DFT results

Br6CdPbRb2 (space group P4/mmm, No. 123)
functional: PET-MAD-S 1.6 (machine-learned potential)
lowest optical phonon at the zone centre (negative if imaginary): -38.89 cm⁻¹

Al2O3 (space group R-3, No. 148), +1% uniaxial strain parallel to [0001]
functional: PBE+D3(BJ)
lowest optical phonon at the zone centre (negative if imaginary): 268.7 cm⁻¹
mean electronic relative permittivity: 3.147
long-wavelength refractive index (mean over directions): 1.774
birefringence (extraordinary less ordinary index): -0.037
observed: unstrained Al2O3 (R-3c): electronic permittivity = 3.1 (single crystal, 300 K); unstrained Al2O3 (corundum, R-3c): refractive index = 1.767 (ceramic, at 532 nm, prism coupling); unstrained Al2O3 (sapphire, R-3c): size of the birefringence = 0.0079 (single crystal, at 900 nm)

AlInSe3 (space group P63/mmc, No. 194)
functional: PET-OMAD-S (machine-learned potential)
lowest optical phonon at the zone centre (negative if imaginary): -81.06 cm⁻¹

HfS2 (space group P-3m1), on the lattice of NbS2
functional: rev-vdW-DF2
lowest optical phonon at the zone centre (negative if imaginary): 158.6 cm⁻¹

BiCa2NbO6 (space group I4/m, No. 87)
functional: SevenNet-l3i5 (machine-learned potential)
lowest optical phonon at the zone centre (negative if imaginary): -198.1 cm⁻¹

Nb2O8TaTi (space group Cm, No. 8)
functional: PET-OMat-S (machine-learned potential)
lowest optical phonon at the zone centre (negative if imaginary): 102.2 cm⁻¹

Ga2NP (space group P-6m2, No. 187)
functional: rVV10
lowest optical phonon at the zone centre (negative if imaginary): -211.7 cm⁻¹

WTe2, sheet, +3% biaxial strain in its plane
functional: revPBE
lowest optical phonon at the zone centre (negative if imaginary): 114.8 cm⁻¹